Compound  Space group  Case  Method  Remark  Result  experimental value
Ge7C5  Cm  -  LDA  doubtful  electronic DOS in a window of about ±0.4 eV centered on the Fermi energy 0.127 states/eV per atom  -
Cr2Te2BrI  Pmm2  -  HSE06+D3(BJ)  -  calculated bandgap 0.00 eV  -
Ga2TeSe  Pnma  sheet, 1L nanosheet  HISS+SOC  -  calculated lowest direct band-gap energy E_dir 2.516 eV  GaTe0.5Se0.5 (alloy, monoclinic, C2/m): band gap = 1.8 eV (nanostructure, photoluminescence)
ZrCu7Al5  Cm  neutral Cu vacancy (site 2 of 3), 26-atom supercell, elemental reference states  HSE  doubtful: it includes the strain energy of another functional's geometry  formation enthalpy 1.53 eV  -
InGaAl4P6  P3m1  neutral Al vacancy (site 4 of 4), calculated in a cell of 48 atoms  r²SCAN  -  average outward relaxation of the first-neighbor shell around the defect 0.024 Å; largest displacement of a host atom 0.065 Å  -
HfSSe  -  sheet  EV93  -  ionization potential 5.59 eV  -
quaternary Heusler CrFeCoGe (110) surface  -  4.0 Å thick layer  BEEF-vdW  doubtful: it includes the strain energy of another functional's geometry  γ_surf 1.84 J/m2  -
cubic InP (110) surface  F-43m  6.2 Å thick layer  mBEEF  -  ionization potential 5.64 eV  ionisation energy = 5.85 eV ((110) face, photoemission)
Ge2Bi2S2Te3  R3m  -  r²SCAN+rVV10  -  lattice constant a 4.128 Å; c-axis lattice parameter 51.76 Å  -
V8In  C2/m  -  GGA-PBEsol  -  mean atomic volume 13.9 Å^3/atom  -
Sr2AuAsO6  C2/m  -  AM05  doubtful: it includes the strain energy of another functional's geometry  E_form -1.67 eV atom⁻¹  -
Y3Au4Ga2  C2/m  -  r²SCAN+SOC  doubtful: it includes the strain energy of another functional's geometry  E_form -0.93 eV atom⁻¹  -
SrBiO2Cl (010) surface  P2_1/m  4.2 Å thick layer  r²SCAN+D4  -  γ_surf 0.56 J/m2  -
La5Sn2O12  C2/m  Tl on the Sn site, 1/4 substitution  GGA-PBEsol  -  electronic DOS in a window of about ±0.4 eV centered on the Fermi energy 0.907 states/eV per atom  -
Ca3Pt4Si2  C2/m  (010) surface, 4.2 Å film  HSE  doubtful: it includes the strain energy of another functional's geometry  γ_surf 1.06 J/m2  -
La2CoPd3Ge4  P4mm  Y on the La site (18-fold site), 1/8 substitution  HSE  -  energy of substitution 0.11 eV  -
TlCuHfSe3  Cmcm  -  HSE  -  calculated largest Eg near the Fermi energy 1.263 eV; calculated gap between the highest occupied and lowest unoccupied levels 1.263 eV  -
Cs2PdH2  Pnnm  neutral H vacancy, calculated in a cell of 30 atoms  mBEEF  -  net spin magnetisation per cell 1.001 Bohr magnetons  -
Ba2CuO3 (100) surface  Immm  5.6 Å thick layer  GGA-PBEsol  -  WF 2.91 eV  -
ScPt2In  P4/mmm  (110) surface, 12.1 Å film  HSE  doubtful: it includes the strain energy of another functional's geometry  γ_surf 1.00 J/m2  -
Ta5Mo4Fe  P4/mmm  -  SOGGA  -  electronic DOS in a window of about ±0.4 eV centered on the Fermi energy 0.696 states/eV per atom; spin polarisation near the Fermi level 6.39 %; maximum site-projected spin moment 1.028 Bohr magnetons  -
Ti2Fe2RhPtAl2  P-4m2  -  r²SCAN  -  electronic DOS in a window of about ±0.4 eV centered on the Fermi energy 0.358 states/eV per atom; spin polarisation near the Fermi level 63.86 %; maximum site-projected spin moment 1.249 Bohr magnetons  -
Ba2MgF6 (100) surface  I4/mmm  8.0 Å thick layer  WC  -  ionization potential 7.04 eV  -
Ir4Rh4Ni (100) surface  I4/mmm  8.0 Å thick layer  PET-OMat-S (machine-learned potential)  -  γ_surf 2.74 J/m2  -
AgCd2GaTe4  Pm  -  GGA-PBEsol  -  average distance between Cd and its 4 nearest neighbours 2.816 Å  -
reidite (ZrSiO4)  I4_1/a  In on the Si site, 1/10 substitution  LDA  doubtful: it includes the strain energy of another functional's geometry  energy of substitution 6.67 eV  -
Sr4Cd2BiSb3  Cm  -  HSE  -  mean atomic volume 34.4 Å^3/atom  -
LiBr  P42/mnm  Te substituting for Br, 1 in 16  HSE  doubtful: it includes the strain energy of another functional's geometry  energy of substitution 3.06 eV  -
SrReO3 (110) surface  C2/m  15.6 Å thick layer  MACE-MPA-0 (machine-learned potential)  -  γ_surf 0.77 J/m2  -
In3Bi3Se3S5  P1  -  r²SCAN  -  mean atomic volume 28.3 Å^3/atom  -
Zr2Ta2MoC5  Imm2  Ge substituting for C (site 2 of 5), 1 in 15  r²SCAN  -  electronic DOS in a window of about ±0.4 eV centered on the Fermi energy 0.288 states/eV per atom  -
Mg2IrInO6  R3  Ni on the Ir site, 1/4 substitution  r²SCAN  not the ground state  lattice constant a 5.193 Å; c-axis lattice parameter 13.96 Å; mean distance between the dopant and its 6 nearest neighbours 1.927 Å; atomic volume change ΔΩ/Ω0 -1.356 %  -